Computed values

Compound  Symmetry  Case  experiment  Method  Volume [Å³ per atom]
ordered Sc0.75Al0.25N  Pm-3m  pressure: 6 GPa  -  PBEsol  10.3
Al3 As2 N1  I-4m2  -  -  LAK  18.2
hafnium germanate (HfGeO4)  Cmmm  (001)-plane biaxial strain: +1%  unstrained HfGeO4 (I41/a): volume 10.34 Å³/atom (diffraction)  MACE-MPA-0 (machine-learned potential)  11.3
Sb1 Sn1 V6  Pm-3  -  -  r2SCAN+SOC  14.9